Simulation summary

L12 Ni₃Mn was studied in PBEsol, where its lattice constant a equals 3.504 Å, its density equals 8.916 g/cm³ and its mean distance to the nearest neighbour equals 2.478 Å. As measured, it has a = 3.58 Å (cP4).
PbBi5 [P-62m] (at 4.5 GPa) was studied in PBEsol, where its lattice constant a equals 5.969 Å, its lattice constant c equals 5.472 Å, its density equals 12.31 g/cm³, its mean distance to the nearest neighbour equals 3.382 Å, its shortest distance from Pb to its first shell of neighbours equals 3.386 Å and its longest distance from Pb to its first shell of neighbours equals 3.446 Å.
TeSe [No. 154] (+1.6% (0001) biaxial strain) was studied in PBE+D3(BJ), where its lattice constant a equals 4.234 Å, its lattice constant c equals 11.01 Å, its density equals 6.023 g/cm³, its mean distance to the nearest neighbour equals 2.671 Å, its shortest distance from Te to its first shell of neighbours equals 2.671 Å and its longest distance from Te to its first shell of neighbours equals 2.671 Å.
Within LDA, V₂TaNbO₈ [No. 6] (moments aligned ferromagnetically) is found to have a lattice constant a of 4.641 Å, a lattice constant b of 2.939 Å, a lattice constant c of 9.311 Å, a density of 6.587 g/cm³, a mean distance to the nearest neighbour of 1.920 Å and a β of the conventional cell of 90.15 °.
FeVO₃ [No. 161] (-1.5% (0001) biaxial strain) was studied in r2SCAN, where its lattice constant a equals 4.973 Å, its lattice constant c equals 13.78 Å, its density equals 5.224 g/cm³, its mean distance to the nearest neighbour equals 1.934 Å, its shortest distance from Fe to its first shell of neighbours equals 1.978 Å and its longest distance from Fe to its first shell of neighbours equals 2.138 Å.
TiF [No. 131] (P = 10 GPa) was studied in LDA, where its lattice constant a equals 3.349 Å, its lattice constant c equals 4.278 Å, its density equals 4.628 g/cm³, its mean distance to the nearest neighbour equals 1.987 Å and its mean distance from the F site to its 4 nearest neighbours equals 1.987 Å.
Within PBE, NaLiVO₂ [No. 6] is found to have a lattice constant a of 5.175 Å, a lattice constant b of 2.956 Å, a lattice constant c of 8.173 Å, a density of 2.998 g/cm³, a mean distance to the nearest neighbour of 2.075 Å and a β of the conventional cell of 90.38 °.
Within PBEsol, V [No. 229] is found to have a lattice constant a of 2.966 Å, a density of 6.481 g/cm³ and a mean distance to the nearest neighbour of 2.569 Å. Experimentally, it has a = 3.03 Å (bcc) and a density of 6100 kg/m³ (at STP).
CuSnPbBr6 [P312] (at 8 GPa) was studied in PBEsol, where its lattice constant a equals 6.528 Å, its lattice constant c equals 6.054 Å, its density equals 6.457 g/cm³, its mean distance to the nearest neighbour equals 2.537 Å and its mean distance from the Cu site to its 6 nearest neighbours equals 2.460 Å.
Cu₂CoSnSe₄ [No. 42] was studied in LDA, where its lattice constant a equals 7.848 Å, its lattice constant b equals 7.861 Å, its lattice constant c equals 10.90 Å, its density equals 6.129 g/cm³, its mean distance to the nearest neighbour equals 2.329 Å and its shortest distance from Cu to its first shell of neighbours equals 2.352 Å. In experiments on Cu2CoSnSe4 (tetragonal, I-42m), the density is 5.66 g/cm³ (calculated from X-ray cell).
Within r2SCAN, Pt₄SiGe₃ [No. 6] is found to have a lattice constant a of 5.754 Å, a lattice constant b of 3.671 Å, a lattice constant c of 6.101 Å, a density of 13.22 g/cm³, a mean distance to the nearest neighbour of 2.463 Å and a β of the conventional cell of 90.18 °.
Be12Zr [I4/mmm] was studied in PBEsol (remark: doubtful: the k-mesh, or the interpolation on it, may be too coarse), where its lattice constant a equals 7.489 Å and its lattice constant c equals 4.183 Å.
Within rev-vdW-DF2, GeSb₂Te₄ [No. 160] (-1.5% (0001) biaxial strain) is found to have a lattice constant a of 4.215 Å, a lattice constant c of 41.99 Å, a density of 6.373 g/cm³, a mean distance to the nearest neighbour of 2.976 Å, a shortest distance from Sb to its first shell of neighbours of 2.997 Å and a longest distance from Sb to its first shell of neighbours of 3.194 Å. As measured, unstrained GeSb2Te4 (stable, layered, R-3m) has a density of 6.467 g/cm³ (calculated from lattice parameters).
Within PBEsol, Mg₄CdO₅ [No. 71] (P = 4 GPa) is found to have a lattice constant a of 3.015 Å, a lattice constant b of 4.324 Å, a lattice constant c of 15.27 Å, a density of 4.834 g/cm³, a mean distance to the nearest neighbour of 2.086 Å and a shortest distance from Mg to its first shell of neighbours of 2.043 Å.
Within PBE, ZrTiSi4 [F222] is found to have a lattice constant a of 4.972 Å, a lattice constant b of 8.512 Å, a lattice constant c of 8.794 Å, a density of 4.487 g/cm³ and a mean distance to the nearest neighbour of 2.607 Å.
Co2WMoO8 [P2] was studied in PBE, where its lattice constant a equals 4.648 Å, its lattice constant b equals 5.718 Å, its lattice constant c equals 4.954 Å, its density equals 6.630 g/cm³, its mean distance to the nearest neighbour equals 1.892 Å and its β of the conventional cell equals 90.57 °.
SnGeO₄ [No. 109] (+3% (001) biaxial strain) was studied in PBEsol, where its lattice constant a equals 6.723 Å, its lattice constant c equals 6.004 Å, its density equals 6.250 g/cm³, its mean distance to the nearest neighbour equals 1.915 Å, its shortest distance from Sn to its first shell of neighbours equals 2.046 Å and its longest distance from Sn to its first shell of neighbours equals 2.094 Å.
hcp Al [P63/mmc] was studied in PBE, where its lattice constant a equals 2.855 Å, its lattice constant c equals 4.701 Å, its density equals 2.701 g/cm³, its mean distance to the nearest neighbour equals 2.855 Å and its shortest distance from Al to another atom equals 2.855 Å. In experiments on Al (Fm-3m), the density is 2.699 g/cm³ (99.996% Al).
sinoite (Si₂N₂O) (-3% (010) biaxial strain) was studied in PBEsol, where its lattice constant a equals 8.663 Å, its lattice constant b equals 5.590 Å, its lattice constant c equals 4.722 Å, its density equals 2.910 g/cm³, its mean distance to the nearest neighbour equals 1.657 Å and its shortest distance from O to its first shell of neighbours equals 1.623 Å. In experiments on Si2N2O (Cmc21), a = 8.872, b = 5.492, c = 4.849 Å (diffraction, on the paper's own axes). In experiments on unstrained Si2N2O (sinoite, Cmc21), the density is 2.84 g/cm³ (calculated density).
Within r2SCAN, PtNi₂Al₃ [No. 42] is found to have a lattice constant a of 4.739 Å, a lattice constant b of 8.277 Å, a lattice constant c of 8.165 Å, a density of 8.160 g/cm³, a mean distance to the nearest neighbour of 2.416 Å and a shortest distance from Al to its first shell of neighbours of 2.419 Å.
Si₃GeSn₂ [No. 44] was studied in PBEsol, where its lattice constant a equals 4.080 Å, its lattice constant b equals 4.139 Å, its lattice constant c equals 17.62 Å, its density equals 4.401 g/cm³, its mean distance to the nearest neighbour equals 2.470 Å and its shortest distance from Si to its first shell of neighbours equals 2.404 Å.
Cd₂MgSeTe₂ [No. 156] (+2% (0001) biaxial strain) was studied in PBE, where its lattice constant a equals 4.650 Å, its lattice constant c equals 10.93 Å, its density equals 4.732 g/cm³, its mean distance to the nearest neighbour equals 2.752 Å, its shortest distance from Mg to its first shell of neighbours equals 2.588 Å and its longest distance from Mg to its first shell of neighbours equals 2.831 Å.
MgSnN₂ [No. 156] (P = 10 GPa) was studied in PBEsol, where its lattice constant a equals 3.349 Å, its lattice constant c equals 5.389 Å, its density equals 5.424 g/cm³, its mean distance to the nearest neighbour equals 2.006 Å, its shortest distance from Mg to its first shell of neighbours equals 2.013 Å and its longest distance from Mg to its first shell of neighbours equals 2.066 Å.
Nb₂CN [No. 47] (uniaxial [010] strain of +1.5%) was studied in PBE, where its lattice constant a equals 3.121 Å, its lattice constant b equals 6.406 Å, its lattice constant c equals 8.910 Å, its density equals 7.899 g/cm³, its mean distance to the nearest neighbour equals 2.207 Å and its shortest distance from C to its first shell of neighbours equals 2.183 Å.
Co₁₀NiCu [No. 156] (-0.8% (0001) biaxial strain) was studied in PBE, where its lattice constant a equals 2.482 Å, its lattice constant c equals 24.55 Å, its density equals 9.027 g/cm³, its mean distance to the nearest neighbour equals 2.463 Å, its shortest distance from Ni to its first shell of neighbours equals 2.482 Å and its longest distance from Ni to its first shell of neighbours equals 2.506 Å.
Within PBEsol, Sn₃SeTe₂ [No. 164] (-1.5% (0001) biaxial strain) is found to have a lattice constant a of 4.308 Å, a lattice constant c of 10.82 Å, a density of 6.590 g/cm³, a mean distance to the nearest neighbour of 3.051 Å, a shortest distance from Te to its first shell of neighbours of 3.118 Å and a longest distance from Te to its first shell of neighbours of 3.121 Å.
Within r2SCAN+D3(BJ), HfSSe [No. 160] is found to have a lattice constant a of 3.581 Å, a lattice constant c of 19.06 Å, a density of 6.815 g/cm³, a mean distance to the nearest neighbour of 2.596 Å, a shortest distance from Hf to its first shell of neighbours of 2.552 Å and a longest distance from Hf to its first shell of neighbours of 2.684 Å.
Within PBEsol, In₂Ga₃YN₆ [No. 156] (+1.5% (0001) biaxial strain) is found to have a lattice constant a of 3.444 Å, a lattice constant c of 16.41 Å, a density of 6.027 g/cm³, a mean distance to the nearest neighbour of 2.013 Å, a shortest distance from Y to its first shell of neighbours of 2.154 Å and a longest distance from Y to its first shell of neighbours of 2.292 Å.
Within PBE+U, Ba3Cr2WO9 [P63/mmc] is found to have a lattice constant a of 5.783 Å and a lattice constant c of 14.25 Å. When it is measured, a = 5.75, c = 14.3 Å (hexagonal BaTiO3 type).
Dy₂Ni₂Si [No. 43] was studied in PBE, where its lattice constant a equals 9.135 Å, its lattice constant b equals 14.67 Å and its lattice constant c equals 5.340 Å.
Within PBEsol, Na₂PO₈Cl [No. 143] (uniaxial [0001] strain of -3%) is found to have a lattice constant a of 6.017 Å, a lattice constant c of 9.986 Å, a density of 1.275 g/cm³, a mean distance to the nearest neighbour of 1.614 Å, a shortest distance from Cl to its first shell of neighbours of 1.454 Å and a longest distance from Cl to its first shell of neighbours of 1.454 Å.
Within PBE, MnFePt₃Ni₃ [No. 115] (+1.5% (001) biaxial strain) is found to have a lattice constant a of 3.804 Å, a lattice constant c of 7.431 Å, a density of 13.47 g/cm³, a mean distance to the nearest neighbour of 2.610 Å, a shortest distance from Mn to its first shell of neighbours of 2.690 Å and a longest distance from Mn to its first shell of neighbours of 2.740 Å.